Relaxed structures from a DFT study of K on Ge's site in GeSe2 (I-42d)

They can include metastable forms and reference structures, such as a clean host or a free molecule. Learned potentials proposed many of the starting structures, and made any amorphous part.

A periodic cell (Ge15KSe32, charge -3), relaxed in r2SCAN+rVV10:
48
Lattice="-11.5864 0 0 0 -11.5864 0 -5.7932 -5.7932 9.6418" pbc="T T T"
Ge -5.789 -11.579 0.05
Se -7.245 -7.279 1.143
Se -4.32 -4.289 1.112
Se -1.935 -1.815 1.212
Se -9.639 -9.71 1.264
Se -1.301 -7.269 1.291
Se -10.306 -4.357 1.272
Se -7.188 -1.452 1.296
Se -4.393 -10.173 1.352
Ge -11.228 -8.63 2.41
Ge -11.972 -2.957 2.353
Ge -5.754 -2.944 2.437
Ge -5.822 -8.64 2.459
Se -10.335 -13.07 3.359
Se -12.849 -10.116 3.441
Se -4.242 -7.241 3.536
Se -7.331 -4.348 3.515
Se -13.112 -4.481 3.812
Se -4.455 -13.178 3.873
Se -7.137 -10 3.882
Se -10.087 -7.108 3.866
Ge -8.839 -2.835 4.611
Ge -14.339 -8.745 4.667
Ge -8.637 -8.546 5.014
Ge -14.548 -3.055 4.999
Se -7.375 -12.911 5.72
Se -4.235 -10.228 5.787
Se -12.887 -7.288 5.801
Se -10.289 -4.261 5.776
Se -13.045 -13.125 6.095
Se -10.141 -10.044 6.137
Se -7.278 -7.042 6.242
Se -4.309 -4.557 6.253
Ge -14.457 -11.564 7.187
Ge -8.731 -11.642 7.178
Ge -8.77 -5.393 7.232
Ge -14.396 -6.161 7.278
Se -7.684 -15.37 8.35
Se -15.927 -13.013 8.345
Se -7.215 -10.236 8.325
Se -13.031 -16.077 8.378
Se -10.123 -7.054 8.364
Se -10.063 -13.08 8.518
Se -13.087 -10.135 8.491
Se -15.465 -7.742 8.454
K -5.788 -5.739 9.542
Ge -11.573 -11.593 9.62
Ge -5.791 -11.623 9.615

A periodic cell (Ge15KSe32, charge -1), relaxed in r2SCAN+rVV10 with forces of up to 0.14 eV/Å left:
48
Lattice="-11.5864 0 0 0 -11.5864 0 -5.7932 -5.7932 9.6418" pbc="T T T"
Ge -5.572 -11.518 0.116
Ge -0.119 -5.851 0.14
Se -1.18 -11.554 0.286
Ge -5.753 -5.795 0.26
Se -10.758 -10.452 0.885
Se -10.446 -4.17 1.15
Se -6.952 -1.509 1.229
Se -1.646 -7.257 1.298
Se -7.184 -7.288 1.446
Se -4.231 -10.14 1.503
Se -4.2 -4.467 1.473
Ge -11.997 -2.403 2.067
Ge -11.814 -8.861 2.317
Ge -5.572 -2.852 2.58
Ge -5.775 -8.761 2.65
Se -10.114 -12.901 3.292
Se -10.202 -7.463 3.322
Se -7.205 -4.244 3.596
Se -13.007 -4.079 3.581
Se -7.271 -10.258 3.75
Se -13.079 -10.237 3.77
Se -4.287 -12.995 3.9
Se -4.379 -7.327 3.953
Ge -8.888 -2.837 4.539
Ge -8.886 -8.814 4.732
Ge -14.393 -14.462 5.018
Ge -14.356 -8.715 5.029
Se -7.623 -6.977 5.556
Se -10.407 -4.296 5.626
Se -12.791 -7.178 5.892
Se -7.501 -13.163 6.024
Se -10.305 -10.121 6.124
Se -12.966 -13.017 6.274
Se -4.205 -10.191 6.25
Se -4.103 -4.38 6.304
Ge -8.902 -5.513 6.976
Ge -8.921 -11.704 7.228
Ge -14.062 -5.758 7.366
Ge -14.43 -11.655 7.539
K -5.869 -7.96 7.786
Se -7.416 -15.697 8.123
Se -12.571 -15.807 8.421
Se -7.484 -10.367 8.522
Se -9.844 -7.081 8.5
Se -16.003 -13.089 8.61
Se -10.252 -13.084 8.583
Se -13.072 -10.16 8.788
Se -15.03 -6.96 8.991

A periodic cell (Ge15KSe32, charge +1), relaxed in r2SCAN+rVV10 with forces of up to 0.14 eV/Å left:
48
Lattice="-11.5864 0 0 0 -11.5864 0 -5.7932 -5.7932 9.6418" pbc="T T T"
Ge -5.5 -11.243 0.105
Ge -5.748 -5.894 0.113
Ge -0.114 -5.871 0.088
Se -1.178 -11.444 0.304
Se -10.728 -10.415 0.916
Se -1.605 -7.319 1.244
Se -10.487 -4.224 1.2
Se -4.378 -4.246 1.187
Se -7.152 -7.291 1.417
Se -7.225 -0.883 1.421
Se -4.149 -10.094 1.613
Ge -12.156 -2.543 2.108
Ge -11.719 -8.796 2.35
Ge -5.877 -2.952 2.448
Ge -5.704 -8.647 2.694
Se -10.261 -12.972 3.322
Se -10.091 -7.426 3.361
Se -7.463 -4.328 3.44
Se -13.133 -4.282 3.602
Se -4.466 -13.161 3.79
Se -13.021 -10.168 3.779
Se -7.084 -10.155 3.912
Se -4.292 -7.178 3.902
Ge -8.986 -2.851 4.568
Ge -8.816 -8.797 4.809
Ge -14.335 -8.631 4.984
Ge -3.005 -3.091 4.957
Se -10.424 -4.399 5.622
Se -7.509 -7.077 5.808
Se -12.683 -7.213 5.919
Se -7.488 -13.205 5.964
Se -13.171 -13.096 6.044
Se -10.286 -10.152 6.08
Se -4.232 -10.056 6.213
Se -4.145 -4.6 6.505
Ge -8.885 -5.529 7.001
Ge -8.871 -11.71 7.174
Ge -14.526 -11.691 7.389
Ge -13.85 -5.766 7.409
Se -7.447 -15.641 8.139
K -5.591 -7.879 8.152
Se -12.629 -15.631 8.435
Se -16.049 -13.112 8.506
Se -10.175 -13.15 8.512
Se -7.446 -10.355 8.467
Se -13.021 -10.3 8.57
Se -9.96 -7.003 8.572
Se -14.377 -7.315 9.248

A periodic cell (Ge15KSe32, charge +3), relaxed in r2SCAN+rVV10 with forces of up to 0.18 eV/Å left:
48
Lattice="-11.5864 0 0 0 -11.5864 0 -5.7932 -5.7932 9.6418" pbc="T T T"
Ge -5.868 -5.721 0.14
Ge -11.498 -5.711 0.171
Se -12.011 -0.803 0.95
Se -1.214 -7.463 1.133
Se -7.248 -7.428 1.12
Se -10.27 -10.785 1.271
Se -4.328 -10.761 1.254
Se -10.002 -4.319 1.351
Se -4.485 -4.274 1.402
Se -7.487 -1.483 1.503
Ge -5.714 -8.707 2.35
Ge -11.449 -9.008 2.374
Ge -11.305 -2.614 2.395
Ge -5.954 -2.895 2.66
Se -13.1 -3.907 3.19
Se -4.229 -7.182 3.325
Se -13.18 -10.318 3.414
Se -9.946 -7.512 3.434
Se -6.907 -10.121 3.833
Se -9.99 -12.979 3.914
Se -4.585 -12.945 3.903
Se -7.247 -4.431 3.891
Ge -14.262 -8.54 4.488
Ge -14.42 -14.291 4.737
Ge -8.519 -8.699 4.92
Ge -8.806 -3.062 5.049
Se -12.635 -7.173 5.437
Se -4.052 -4.582 5.624
Se -10.493 -4.543 5.783
Se -9.948 -10.219 6.033
Se -13.024 -12.89 6.056
Se -4.149 -9.478 6.3
Se -7.341 -13.341 6.424
Se -7.452 -7.088 6.374
Ge -14.175 -6.051 6.797
Ge -14.386 -11.421 7.317
Ge -9.337 -5.929 7.318
Ge -8.628 -11.592 7.453
Se -15.59 -7.717 7.888
K -5.816 -15.709 8.159
Se -10.576 -7.627 8.349
Se -13.222 -16.215 8.427
Se -15.849 -12.841 8.467
Se -10.203 -12.913 8.598
Se -7.18 -10.096 8.61
Se -12.989 -10.019 8.552
Se -8.84 -15.858 9.051
Ge -11.89 -6.178 9.633

A periodic cell (Ge15KSe32, charge -2, net moment 1 μB), relaxed in r2SCAN+rVV10:
48
Lattice="-11.5864 0 0 0 -11.5864 0 -5.7932 -5.7932 9.6418" pbc="T T T"
Se -1.318 -2.27 0.719
Se -4.309 -4.316 0.932
Se -7.257 -1.451 1.05
K -1.666 -10.998 1.123
Se -7.249 -7.184 1.181
Se -10.036 -10.201 1.338
Se -4.554 -10.047 1.301
Se -10.025 -4.721 1.256
Se -1.318 -7.37 1.351
Ge -5.734 -2.884 2.191
Ge -11.609 -3.241 2.261
Ge -11.304 -8.688 2.544
Ge -5.883 -8.538 2.535
Se -10.203 -13.206 3.297
Se -4.22 -13.102 3.417
Se -7.166 -4.348 3.394
Se -4.279 -7.178 3.636
Se -12.978 -4.572 3.73
Se -7.201 -10.028 3.784
Se -10.028 -7.181 3.863
Se -12.797 -9.965 3.998
Ge -8.697 -2.93 4.547
Ge -2.861 -3.016 4.689
Ge -14.494 -8.613 4.962
Ge -8.634 -8.644 5.088
Se -7.266 -12.957 5.585
Se -10.115 -4.398 5.704
Se -13.069 -13.04 5.861
Se -4.378 -4.265 5.984
Se -4.373 -10.133 6.067
Se -10.074 -10.186 6.199
Se -13.173 -7.186 6.281
Se -7.2 -7.22 6.297
Ge -8.617 -11.816 7.144
Ge -14.526 -11.694 7.158
Ge -8.585 -5.449 7.193
Ge -14.626 -5.636 7.405
Se -7.287 -15.45 8.08
Se -12.936 -15.77 8.277
Se -15.92 -13.23 8.31
Se -13.035 -10.276 8.335
Se -7.204 -10.416 8.395
Se -10.02 -13.238 8.453
Se -9.992 -6.955 8.482
Se -16.093 -6.551 8.939
Ge -11.523 -11.689 9.506
Ge -11.662 -17.266 9.562
Ge -17.302 -11.815 9.624

A periodic cell (Ge15KSe32, net moment 1 μB), relaxed in r2SCAN+rVV10 with forces of up to 0.13 eV/Å left:
48
Lattice="-11.5864 0 0 0 -11.5864 0 -5.7932 -5.7932 9.6418" pbc="T T T"
Ge -5.533 -11.417 0.13
Ge -0.123 -5.842 0.101
Ge -5.757 -5.85 0.158
Se -1.136 -11.524 0.324
Se -10.725 -10.415 0.929
Se -10.476 -4.173 1.161
Se -1.621 -7.273 1.264
Se -4.302 -4.342 1.295
Se -7.167 -7.287 1.416
Se -7.047 -1.182 1.434
Se -4.186 -10.108 1.545
Ge -12.072 -2.455 2.109
Ge -11.767 -8.808 2.339
Ge -5.747 -2.929 2.52
Ge -5.735 -8.697 2.66
Se -10.173 -12.946 3.323
Se -10.14 -7.422 3.329
Se -7.341 -4.319 3.531
Se -13.041 -4.176 3.606
Se -4.383 -13.104 3.846
Se -13.051 -10.193 3.764
Se -7.187 -10.188 3.822
Se -4.333 -7.237 3.908
Ge -8.937 -2.868 4.569
Ge -8.854 -8.789 4.763
Ge -14.484 -14.568 4.987
Ge -14.346 -8.658 4.992
Se -7.569 -7.029 5.706
Se -10.42 -4.351 5.666
Se -12.732 -7.171 5.866
Se -7.484 -13.195 5.987
Se -10.297 -10.137 6.083
Se -13.067 -13.053 6.177
Se -4.225 -10.125 6.191
Se -4.13 -4.492 6.381
Ge -8.895 -5.532 7.025
Ge -8.894 -11.711 7.174
Ge -13.972 -5.782 7.367
Ge -14.483 -11.646 7.458
K -5.74 -7.94 7.968
Se -7.416 -15.692 8.155
Se -12.627 -15.754 8.468
Se -10.223 -13.119 8.515
Se -7.482 -10.357 8.48
Se -16.027 -13.078 8.551
Se -9.895 -7.079 8.558
Se -13.048 -10.206 8.681
Se -14.734 -7.148 9.079

A periodic cell (Ge15KSe32, charge +2, net moment 1 μB), relaxed in r2SCAN+rVV10 with forces of up to 0.15 eV/Å left:
48
Lattice="-11.5864 0 0 0 -11.5864 0 -5.7932 -5.7932 9.6418" pbc="T T T"
Ge -6.025 -0.34 0.014
Ge -11.496 -5.76 0.14
Ge -5.864 -5.669 0.128
Se -12.175 -0.795 1.036
Se -10.395 -10.798 1.24
Se -7.204 -7.38 1.158
Se -1.276 -7.427 1.167
Se -4.249 -10.729 1.268
Se -10.007 -4.294 1.256
Se -4.44 -4.285 1.404
Se -7.426 -1.499 1.475
Ge -11.333 -2.64 2.344
Ge -11.518 -8.995 2.393
Ge -5.693 -8.683 2.392
Ge -5.893 -2.884 2.652
Se -13.08 -3.95 3.197
Se -10 -7.501 3.421
Se -13.17 -10.277 3.531
Se -4.232 -7.229 3.489
Se -7.007 -10.133 3.73
Se -9.985 -13.008 3.846
Se -4.546 -12.919 3.88
Se -7.209 -4.43 3.852
Ge -14.386 -14.289 4.725
Ge -14.339 -8.633 4.736
Ge -8.548 -8.691 4.879
Ge -8.802 -3.088 4.987
Se -12.714 -7.218 5.648
Se -10.47 -4.596 5.713
Se -3.989 -4.538 5.651
Se -9.969 -10.223 5.994
Se -12.967 -12.968 6.08
Se -4.221 -9.855 6.2
Se -7.423 -7.121 6.33
Se -7.361 -13.35 6.373
Ge -14.203 -5.976 6.991
Ge -14.391 -11.485 7.273
Ge -9.305 -5.949 7.286
Ge -8.641 -11.596 7.405
K -5.857 -15.759 8.081
Se -15.722 -7.363 8.061
Se -10.497 -7.62 8.402
Se -13.037 -16.089 8.465
Se -15.798 -12.913 8.525
Se -7.145 -10.138 8.539
Se -13.033 -10.027 8.519
Se -10.21 -12.89 8.589
Se -8.875 -15.804 8.981

A periodic cell (Ge15KSe32, charge -2, net moment 1 μB), relaxed in r2SCAN+rVV10 with forces of up to 0.17 eV/Å left:
48
Lattice="-11.5864 0 0 0 -11.5864 0 -5.7932 -5.7932 9.6418" pbc="T T T"
Ge -11.591 -5.808 0.123
Ge -5.803 -5.772 0.105
Ge -5.795 -11.582 0.241
Se -10.684 -10.77 1.072
Se -0.784 -0.873 1.082
Se -1.464 -7.343 1.213
Se -10.082 -4.311 1.22
Se -7.168 -7.278 1.318
Se -4.406 -4.306 1.319
Se -7.264 -1.439 1.439
Se -4.311 -10.177 1.466
Ge -11.781 -9.026 2.384
Ge -11.333 -2.624 2.378
Ge -5.719 -8.65 2.638
Ge -5.844 -2.922 2.636
Se -13.143 -3.927 3.132
Se -10.029 -7.65 3.157
Se -4.429 -12.943 3.739
Se -7.149 -10.218 3.729
Se -9.95 -13.051 3.83
Se -13.23 -10.115 3.793
Se -7.161 -4.359 3.938
Se -4.416 -7.225 3.954
Ge -14.333 -14.254 4.741
Ge -8.815 -8.898 4.745
Ge -8.716 -14.653 5.354
Ge -14.465 -8.519 5.412
Se -12.504 -6.882 5.437
Se -10.715 -4.79 5.355
Se -3.845 -4.361 5.926
Se -7.202 -12.758 6.037
Se -7.712 -7.227 5.978
Se -12.906 -13.011 6.141
Se -4.389 -10.406 6.066
Se -10.234 -10.157 6.138
Ge -9.408 -5.821 7.001
Ge -13.821 -5.774 7.052
Ge -14.488 -11.667 7.341
Ge -8.673 -11.512 7.347
K -5.837 -5.647 7.765
Se -8.304 -15.553 7.865
Se -15.058 -7.498 7.947
Se -13.079 -10.17 8.542
Se -12.863 -15.85 8.609
Se -15.901 -13.09 8.639
Se -10.12 -12.978 8.552
Se -7.252 -10.088 8.632
Se -10.245 -7.299 8.65

A periodic cell (Ge15KSe32, charge -3), relaxed in r2SCAN+rVV10 with forces of up to 0.13 eV/Å left:
48
Lattice="-11.5864 0 0 0 -11.5864 0 -5.7932 -5.7932 9.6418" pbc="T T T"
Ge -11.586 -5.835 0.118
Ge -5.811 -5.803 0.086
Ge -5.782 -11.56 0.287
Se -10.659 -10.785 0.902
Se -0.742 -0.885 0.919
Se -1.453 -7.342 1.234
Se -10.073 -4.329 1.201
Se -7.19 -7.276 1.329
Se -4.387 -4.341 1.276
Se -4.332 -10.142 1.542
Se -7.248 -1.426 1.482
Ge -11.766 -9.094 2.319
Ge -11.311 -2.584 2.294
Ge -5.812 -2.949 2.612
Ge -5.762 -8.639 2.691
Se -13.096 -3.905 3.089
Se -10.063 -7.671 3.158
Se -9.966 -12.976 3.736
Se -4.397 -12.959 3.704
Se -13.181 -10.158 3.746
Se -7.213 -10.213 3.751
Se -7.163 -4.313 3.928
Se -4.432 -7.251 3.998
Ge -14.27 -14.23 4.702
Ge -8.86 -8.885 4.778
Ge -8.787 -14.579 5.303
Se -10.742 -4.788 5.414
Ge -14.443 -8.574 5.473
Se -12.415 -6.825 5.465
Se -3.745 -4.361 5.869
Se -7.179 -12.773 6.03
Se -7.763 -7.212 6.002
Se -12.897 -12.967 6.139
Se -4.467 -10.458 6.07
Se -10.25 -10.182 6.176
Ge -13.78 -5.788 7.081
Ge -9.39 -5.746 7.11
Ge -14.53 -11.674 7.336
Ge -8.66 -11.543 7.345
K -5.829 -5.533 7.563
Se -15.09 -7.421 8.024
Se -8.315 -15.659 8.215
Se -10.111 -13.018 8.544
Se -13.103 -10.183 8.541
Se -7.263 -10.114 8.65
Se -10.337 -7.305 8.642
Se -12.868 -15.841 8.651
Se -15.897 -13.133 8.652

A periodic cell (Ge15KSe32, charge +3), relaxed in HSE06 with forces of up to 0.13 eV/Å left:
48
Lattice="-11.5864 0 0 0 -11.5864 0 -5.7932 -5.7932 9.6418" pbc="T T T"
Ge -5.846 -5.723 0.143
Ge -11.512 -5.713 0.18
Se -12.037 -0.787 0.983
Se -1.203 -7.489 1.134
Se -7.223 -7.418 1.119
Se -4.382 -10.74 1.243
Se -10.299 -10.818 1.288
Se -10.028 -4.306 1.348
Se -4.479 -4.283 1.419
Se -7.475 -1.481 1.52
Ge -5.699 -8.692 2.346
Ge -11.451 -9.026 2.385
Ge -11.312 -2.602 2.399
Ge -5.956 -2.91 2.657
Se -13.092 -3.9 3.221
Se -4.18 -7.192 3.294
Se -13.175 -10.32 3.416
Se -9.965 -7.528 3.449
Se -6.878 -10.083 3.842
Se -9.986 -12.985 3.908
Se -4.59 -12.976 3.885
Se -7.246 -4.424 3.901
Ge -14.237 -8.536 4.487
Ge -14.433 -14.299 4.752
Ge -8.526 -8.698 4.926
Ge -8.799 -3.057 5.048
Se -12.622 -7.157 5.43
Se -4.048 -4.6 5.621
Se -10.487 -4.535 5.782
Se -13.044 -12.863 6.038
Se -9.938 -10.233 6.025
Se -4.106 -9.481 6.274
Se -7.34 -13.326 6.395
Se -7.471 -7.085 6.371
Ge -14.17 -6.066 6.789
Ge -14.375 -11.404 7.335
Ge -9.353 -5.926 7.314
Ge -8.622 -11.603 7.441
Se -15.57 -7.742 7.857
K -5.826 -15.667 8.151
Se -10.596 -7.623 8.33
Se -13.238 -16.24 8.434
Se -15.851 -12.806 8.472
Se -10.19 -12.917 8.598
Se -7.184 -10.117 8.603
Se -12.986 -10.012 8.584
Se -8.873 -15.858 9.06
Ge -11.899 -6.19 9.623

A periodic cell (Ge15KSe32, charge +2, net moment 1 μB), relaxed in HSE06:
48
Lattice="-11.5864 0 0 0 -11.5864 0 -5.7932 -5.7932 9.6418" pbc="T T T"
Ge -6.043 -0.353 -0.001
Ge -11.493 -5.758 0.143
Ge -5.853 -5.68 0.131
Se -12.167 -0.783 1.046
Se -7.182 -7.398 1.138
Se -4.303 -10.715 1.249
Se -1.252 -7.442 1.163
Se -10.405 -10.817 1.253
Se -10.032 -4.275 1.26
Se -4.442 -4.294 1.414
Se -7.424 -1.489 1.494
Ge -11.514 -9.007 2.398
Ge -5.676 -8.674 2.386
Ge -11.34 -2.623 2.356
Ge -5.897 -2.893 2.647
Se -13.08 -3.938 3.215
Se -10.011 -7.514 3.442
Se -13.155 -10.284 3.523
Se -4.181 -7.249 3.452
Se -6.975 -10.094 3.75
Se -9.976 -13.014 3.845
Se -4.543 -12.949 3.861
Se -7.204 -4.42 3.868
Ge -14.396 -14.298 4.739
Ge -14.32 -8.645 4.732
Ge -8.553 -8.687 4.894
Ge -8.793 -3.082 4.995
Se -12.712 -7.206 5.626
Se -3.997 -4.551 5.649
Se -10.465 -4.584 5.72
Se -9.96 -10.235 5.991
Se -12.991 -12.958 6.083
Se -4.199 -9.82 6.212
Se -7.446 -7.11 6.341
Se -7.357 -13.348 6.365
Ge -14.203 -5.985 6.967
Ge -14.4 -11.47 7.272
Ge -9.328 -5.941 7.289
Ge -8.634 -11.609 7.393
Se -15.733 -7.351 8.043
K -5.848 -15.731 8.096
Se -13.038 -16.112 8.443
Se -10.527 -7.616 8.383
Se -15.793 -12.892 8.53
Se -7.145 -10.166 8.532
Se -13.039 -10.043 8.54
Se -10.203 -12.888 8.583
Se -8.897 -15.811 8.997

A periodic cell (Ge15KSe32, charge +1), relaxed in HSE06:
48
Lattice="-11.5864 0 0 0 -11.5864 0 -5.7932 -5.7932 9.6418" pbc="T T T"
Ge -5.48 -11.245 0.097
Ge -5.76 -5.889 0.088
Ge -0.117 -5.869 0.089
Se -1.185 -11.399 0.311
Se -10.744 -10.428 0.942
Se -1.577 -7.339 1.236
Se -10.512 -4.23 1.222
Se -4.415 -4.236 1.159
Se -7.132 -7.286 1.411
Se -7.184 -0.891 1.405
Se -4.155 -10.102 1.625
Ge -12.156 -2.547 2.128
Ge -11.71 -8.793 2.371
Ge -5.891 -2.961 2.443
Ge -5.694 -8.639 2.689
Se -10.254 -12.99 3.304
Se -10.088 -7.427 3.38
Se -7.49 -4.326 3.41
Se -13.101 -4.282 3.626
Se -4.482 -13.202 3.801
Se -13.031 -10.153 3.778
Se -7.091 -10.13 3.886
Se -4.291 -7.176 3.896
Ge -8.979 -2.849 4.559
Ge -8.798 -8.78 4.815
Ge -14.349 -8.626 4.975
Ge -3.005 -3.114 4.952
Se -10.397 -4.389 5.637
Se -7.502 -7.058 5.808
Se -12.704 -7.227 5.933
Se -7.5 -13.206 5.958
Se -13.213 -13.102 6.043
Se -10.252 -10.145 6.077
Se -4.231 -10.049 6.195
Se -4.122 -4.608 6.51
Ge -8.868 -5.523 7.007
Ge -8.87 -11.718 7.173
Ge -14.546 -11.684 7.375
Ge -13.837 -5.769 7.414
Se -7.439 -15.642 8.159
K -5.618 -7.902 8.192
Se -12.605 -15.647 8.428
Se -16.064 -13.091 8.492
Se -10.186 -13.144 8.504
Se -7.474 -10.374 8.495
Se -13.031 -10.309 8.543
Se -9.939 -6.99 8.562
Se -14.369 -7.293 9.26

A periodic cell (Ge15KSe32, net moment 1 μB), relaxed in HSE06:
48
Lattice="-11.5864 0 0 0 -11.5864 0 -5.7932 -5.7932 9.6418" pbc="T T T"
Ge -5.521 -11.411 0.116
Ge -5.776 -5.841 0.137
Ge -0.116 -5.847 0.106
Se -1.158 -11.471 0.313
Se -10.741 -10.443 0.95
Se -1.587 -7.307 1.25
Se -10.493 -4.188 1.189
Se -4.338 -4.33 1.268
Se -7.162 -7.282 1.402
Se -7.035 -1.169 1.421
Se -4.197 -10.104 1.544
Ge -12.07 -2.465 2.131
Ge -11.747 -8.814 2.358
Ge -5.761 -2.933 2.511
Ge -5.734 -8.687 2.645
Se -10.148 -12.974 3.298
Se -10.132 -7.43 3.358
Se -7.35 -4.323 3.518
Se -13.012 -4.177 3.634
Se -13.057 -10.174 3.768
Se -7.184 -10.166 3.8
Se -4.402 -13.137 3.852
Se -4.339 -7.239 3.894
Ge -8.918 -2.872 4.566
Ge -8.822 -8.776 4.777
Ge -14.363 -8.651 4.979
Ge -14.491 -3.004 4.981
Se -7.552 -7.008 5.714
Se -10.396 -4.335 5.684
Se -12.763 -7.176 5.876
Se -7.487 -13.208 6.001
Se -10.255 -10.138 6.075
Se -13.105 -13.069 6.179
Se -4.225 -10.122 6.168
Se -4.124 -4.496 6.388
Ge -8.884 -5.526 7.029
Ge -8.889 -11.725 7.178
Ge -14.495 -11.639 7.438
Ge -13.971 -5.777 7.369
K -5.745 -7.97 8.017
Se -7.417 -15.685 8.177
Se -12.59 -15.766 8.431
Se -16.037 -13.056 8.528
Se -10.252 -13.108 8.499
Se -7.511 -10.385 8.524
Se -9.882 -7.062 8.548
Se -13.067 -10.21 8.662
Se -14.724 -7.107 9.112

A periodic cell (Ge15KSe32, charge -1), relaxed in HSE06:
48
Lattice="-11.5864 0 0 0 -11.5864 0 -5.7932 -5.7932 9.6418" pbc="T T T"
Ge -5.573 -11.528 0.115
Ge -0.111 -5.851 0.138
Se -1.21 -11.523 0.285
Ge -5.774 -5.784 0.253
Se -10.783 -10.485 0.9
Se -10.464 -4.171 1.167
Se -6.96 -1.514 1.219
Se -1.619 -7.284 1.274
Se -7.181 -7.289 1.429
Se -4.246 -10.146 1.505
Se -4.231 -4.463 1.472
Ge -11.995 -2.401 2.084
Ge -11.809 -8.868 2.328
Ge -5.774 -8.748 2.635
Ge -5.59 -2.856 2.576
Se -10.082 -12.932 3.263
Se -10.196 -7.484 3.34
Se -7.199 -4.244 3.617
Se -12.972 -4.077 3.599
Se -13.097 -10.208 3.777
Se -7.254 -10.226 3.759
Se -4.296 -13.022 3.9
Se -4.38 -7.325 3.927
Ge -8.876 -2.845 4.545
Ge -8.855 -8.797 4.75
Ge -14.391 -14.475 5.007
Ge -14.375 -8.693 5.027
Se -7.599 -6.957 5.562
Se -10.391 -4.286 5.65
Se -12.82 -7.16 5.889
Se -7.494 -13.193 6.037
Se -10.264 -10.135 6.11
Se -4.203 -10.19 6.229
Se -12.986 -13.029 6.273
Se -4.099 -4.362 6.309
Ge -8.897 -5.517 6.984
Ge -8.902 -11.722 7.222
Ge -14.076 -5.751 7.365
Ge -14.433 -11.646 7.522
K -5.869 -7.967 7.811
Se -7.406 -15.713 8.142
Se -12.539 -15.831 8.387
Se -7.494 -10.383 8.542
Se -9.842 -7.07 8.501
Se -16.008 -13.061 8.585
Se -10.283 -13.061 8.569
Se -13.09 -10.158 8.78
Se -15.037 -6.935 9.003

A periodic cell (Ge15KSe32, charge -2, net moment 1 μB), relaxed in HSE06:
48
Lattice="-11.5864 0 0 0 -11.5864 0 -5.7932 -5.7932 9.6418" pbc="T T T"
Se -1.33 -2.276 0.738
Se -4.305 -4.314 0.942
K -1.658 -10.999 1.108
Se -7.239 -1.452 1.054
Se -7.213 -7.178 1.196
Se -4.557 -10.065 1.308
Se -1.303 -7.383 1.335
Se -10.049 -4.73 1.27
Se -10.032 -10.223 1.36
Ge -5.73 -2.889 2.19
Ge -11.62 -3.238 2.267
Ge -11.303 -8.69 2.532
Ge -5.869 -8.554 2.538
Se -10.198 -13.219 3.29
Se -4.225 -13.122 3.417
Se -7.17 -4.326 3.392
Se -4.27 -7.197 3.632
Se -12.975 -4.552 3.746
Se -7.194 -10.021 3.786
Se -10.023 -7.199 3.846
Se -12.797 -9.946 3.98
Ge -8.702 -2.926 4.552
Ge -2.87 -3.019 4.696
Ge -14.495 -8.622 4.959
Ge -8.633 -8.646 5.072
Se -7.288 -12.947 5.585
Se -10.112 -4.399 5.695
Se -13.087 -13.044 5.859
Se -4.364 -4.273 5.995
Se -4.36 -10.147 6.052
Se -10.062 -10.179 6.186
Se -13.206 -7.191 6.292
Se -7.226 -7.221 6.292
Ge -8.626 -11.808 7.141
Ge -14.52 -11.69 7.155
Ge -8.594 -5.443 7.182
Ge -14.617 -5.628 7.421
Se -7.284 -15.454 8.053
Se -12.922 -15.778 8.29
Se -15.924 -13.2 8.305
Se -13.033 -10.293 8.345
Se -10.043 -13.216 8.434
Se -7.21 -10.423 8.395
Se -9.987 -6.936 8.476
Se -16.091 -6.507 8.958
Ge -11.512 -11.681 9.518
Ge -11.652 -17.275 9.568
Ge -17.312 -11.809 9.621

A periodic cell (Ge15KSe32, charge -3), relaxed in HSE06:
48
Lattice="-11.5864 0 0 0 -11.5864 0 -5.7932 -5.7932 9.6418" pbc="T T T"
Ge -5.792 -11.582 0.049
Se -7.222 -7.289 1.147
Se -4.347 -4.287 1.123
Se -1.916 -1.843 1.224
Se -4.393 -10.164 1.326
Se -9.657 -9.709 1.292
Se -1.301 -7.281 1.265
Se -10.301 -4.344 1.251
Se -7.194 -1.459 1.278
Ge -11.243 -8.608 2.414
Ge -11.951 -2.979 2.361
Ge -5.779 -2.938 2.439
Ge -5.801 -8.65 2.46
Se -10.333 -13.091 3.363
Se -12.848 -10.091 3.439
Se -4.226 -7.262 3.536
Se -7.346 -4.328 3.524
Se -13.096 -4.478 3.819
Se -4.459 -13.201 3.871
Se -7.134 -9.974 3.886
Se -10.103 -7.101 3.865
Ge -8.851 -2.839 4.625
Ge -14.323 -8.739 4.676
Ge -8.647 -8.529 5.004
Ge -14.542 -3.064 4.991
Se -7.398 -12.907 5.725
Se -4.205 -10.232 5.791
Se -12.872 -7.276 5.785
Se -10.295 -4.277 5.767
Se -13.057 -13.143 6.095
Se -10.127 -10.028 6.128
Se -7.303 -7.035 6.236
Se -4.283 -4.563 6.244
Ge -14.455 -11.587 7.188
Ge -8.731 -11.619 7.178
Ge -8.796 -5.408 7.226
Ge -14.362 -6.149 7.259
Se -7.709 -15.39 8.339
Se -7.227 -10.233 8.344
Se -13.041 -16.082 8.396
Se -15.923 -13.005 8.364
Se -15.441 -7.717 8.433
Se -10.114 -7.055 8.384
Se -10.071 -13.046 8.512
Se -13.088 -10.163 8.492
Ge -11.577 -11.591 9.63
Ge -5.793 -11.618 9.617
K -5.796 -5.741 9.554
